germanium(IV) selenide in P6<sub>3</sub>mc, -3% (0001) biaxial strain by r2SCAN+rVV10 → volume 22.0 Å³/atom
Na<sub>2</sub>HgTe in Fm-3m by r2SCAN meta-GGA → volume 27.4 Å³/atom
LiMgRhH<sub>6</sub> in F-43m by MACE-MPA-0 (machine-learned potential) → volume 7.9 Å³/atom
Sr<sub>2</sub>In in I4/mmm by DFT (PBEsol) → volume 38.8 Å³/atom
AsBi₃KRb₃Sr₄ in I4mm, No. 107 by r2SCAN+SOC → volume 45.6 Å³/atom
chalcopyrite silver indium disulfide in I-42d by HSE06 hybrid DFT → volume 24.8 Å³/atom; vs experiment: volume 24.16 Å³/atom (diffraction)
ZnSnSe in P3m1 by MS-PBEl → volume 22.4 Å³/atom
PtPdAgGa in P4mm by r2SCAN meta-GGA → volume 15.3 Å³/atom